Calculated properties

Compound, Space group, System, Method, Remark, Result, experiment
CsCl-type VRu, -, -, r²SCAN, -, density of states within about 0.2 eV of the Fermi energy 1.486 states/eV per atom; average Fermi velocity 3.237 10⁵ m/s, -
thortveitite (Sc2Si2O7), C2/m, -, GGA-PBEsol, -, atomic volume 11.5 Å³/atom, volume 11.47 Å³/atom (diffraction)
BeTaSi, P63/mmc, -, PET-OMAD-S (machine-learned potential), -, compression modulus 170 GPa, -
Ti-Cu compound TiCu, P3m1, -, GGA-PBEsol, -, ρ × λ parallel to the c axis 20.60 10⁻¹⁶ Ω m², -
B20 OsSi, -, -, GGA-PBEsol, -, me* 1.36 m₀, -
rock-salt HfN, -, -, GGA-PBE, -, density of states within about 0.4 eV of the Fermi energy 0.300 states/eV per atom, -
Au-In compound AuIn₂, Fm-3m, -, PET-MAD-S 1.6 (machine-learned potential), -, atomic volume 23.7 Å³/atom, volume 22.91 Å³/atom (diffraction)
Ni-Cu-Sn compound NiCuSn, I4mm, lattice parameters set to NiCuAl values, GGA-PBEsol, -, average nearest-neighbor distance 2.428 Å; mean distance between the tin site and the 14 closest atoms 2.658 Å, -
K₄I₃F, Pm-3m, -, PBE+D3(BJ), doubtful: the cell and its end members may not have kept one structure, "energy of mixing ΔE_mix (reference states: KI and KF, both in space group Fm-3m) 165.4 meV/atom", -
lithium zinc germanide (LiZnGe), P6₃mc, -, r²SCAN, -, atomic volume 16.2 Å³/atom, LiZnGe (P-6m2): volume 16.49 Å³/atom (diffraction)
Pt-Cu-Al compound PtCuAl₂, P-6m2, -, PET-OMAD-S (machine-learned potential), without LO-TO splitting, maximum zone-center phonon frequency (no LO-TO splitting) 343 cm^-1, -
3C-SiC, F-43m, -, GGA-PBE, -, me* 0.29 m₀, electron mass 0.31 m_e (zincblende)
rubidium lanthanum oxide (RbLaO₂), R-3m, external pressure of 5 GPa, GGA-PBEsol, -, a-axis lattice constant 3.657 Å; cell length c 18.79 Å; ρ 5.870 g/cm^3; average nearest-neighbor distance 2.531 Å; shortest O–neighbor distance in the first coordination shell 2.415 Å; largest O–ligand distance in the first coordination shell 2.415 Å, "RbLaO2 (R-3m) at ambient pressure: a = 3.739, c = 19.64 Å (diffraction)"
Ti-Co-Bi compound TiCoBi, F-43m, -, PET-OMat-S+D3(BJ) (machine-learned potential), -, vL (polycrystal) 4.741 km s⁻¹; transverse sound velocity vt of the polycrystalline aggregate 2.572 km s⁻¹; Debye temperature from elastic constants 328.4 K, -
CsAu, Pm-3m, -1.2% biaxial strain in the (110) plane, GGA-PBEsol, -, atomic volume 35.1 Å³/atom, "unstrained CsAu (Pm-3m): volume 38.60 Å³/atom (293 K, diffraction)"
AlInSb2, P-4m2, -, MS2, doubtful: it includes the strain energy of another functional's geometry, "energy of mixing ΔE_mix (reference states: AlSb and InSb, both in space group F-43m) 8.581 meV/atom", -